DFT results

monoclinic bismuth niobium telluride BiNbTe4 (space group P21/m, No. 11), under 1 GPa pressure | r²SCAN+D3(BJ) | a: 6.730 angstrom | b-axis lattice constant: 3.707 angstrom | lattice parameter c: 14.04 angstrom | density: 7.702 g cm⁻³ | average nearest-neighbour interatomic distance: 2.858 angstrom | minimum distance from Te to its nearest neighbors: 2.759 angstrom
Ta3VW2N6 (space group Pmm2), -1.5% biaxial strain in the (001) plane | DFT-r2SCAN | longest N–X distance (X = first-shell neighbor): 2.208 angstrom | lattice strain perpendicular to the (001) planes: 0.910 %
Mo3CrN4 (space group P-3m1), -1.6% uniaxial strain along [1-100] | DFT-PBEsol | mean lateral strain ε_lat: 0.389 %
gallium telluride GaTe, atomically thin sheet | DFT-PBEsol | CBM depth below vacuum: 3.8 eV
orthorhombic As3N5 (space group Imm2, No. 44), -1.2% isotropic strain within the (100) plane | SevenNet-0 (machine-learned potential) | volume per atom: 12 Å³ per atom
tetragonal cerium ruthenium silicide CeRu2Si2 (space group I4/mmm, No. 139), -3% isotropic strain within the (100) plane | MACE-MPA-0 (machine-learned potential) | volume per atom: 17 Å³ per atom [experiment: unstrained CeRu2Si2 (I4/mmm): volume 17.15 Å³/atom (diffraction)]
Sn2S3O12 (space group R-3), -3% biaxial strain in the (0001) plane | rev-vdW-DF2 (remark: doubtful) | conduction-band effective mass: 2.98 m_0
SrAl2ZrO6 (space group P4/mmm) | r²SCAN+D3(BJ) | volume per atom: 10 Å³ per atom
orthorhombic zirconium silicide ZrSi2 (space group Cmcm, No. 63), +0.5% isotropic strain within the (001) plane | DFT-PBEsol | a: 3.691 angstrom | b-axis lattice constant: 14.64 angstrom | lattice parameter c: 3.649 angstrom | density: 4.965 g cm⁻³ | average nearest-neighbour interatomic distance: 2.569 angstrom | minimum distance from Si to its nearest neighbors: 2.409 angstrom [experiment: ZrSi2 (Cmcm): a = 3.706, b = 14.735, c = 3.672 Å (diffraction, on the paper's own axes); unstrained ZrSi2 (orthorhombic, Cmcm): density 4880 kg/m³]
orthorhombic niobium tungsten carbide NbWC2 (space group Pmm2, No. 25) | LAK | average DOS within approximately ±0.2 eV of the Fermi level: 0.620 states/eV per atom | avg. Fermi velocity vF: 3.578 10⁵ m/s
trigonal InGa3TeSe3 (space group P3m1, No. 156) | PET-OMAD-S+D3(BJ) (machine-learned potential) | formation energy from the elements: -0.4 eV per atom
orthorhombic rubidium potassium selenide RbKSe3 (space group Cmc21, No. 36) | HSE06@PBE | calculated energy gap: 1.5 eV
Ge3BiSb5Te12, atomically thin sheet | PET-OMat-S (machine-learned potential) | formation energy from the elements: -0.1 eV per atom
WMoO6, sheet | DFT-r2SCAN (remark: doubtful) | ionization energy: 9.0 eV
tetragonal titanium oxide TiO2 (space group P42nm, No. 102) | DFT-PBE | density: 4.131 g cm⁻³ | a: 4.648 angstrom | lattice parameter c: 2.972 angstrom | average of the 6 shortest interatomic distances from the Ti site: 1.977 angstrom [experiment: TiO2 (rutile, P42/mnm): density 4.24 g/cm³ (specific gravity of mineral)]
CoNi4Si10 (space group Immm) | PET-OMat-S (machine-learned potential) (remark: without LO-TO splitting) | highest phonon wavenumber at q = 0 (without LO–TO splitting): 393 cm-1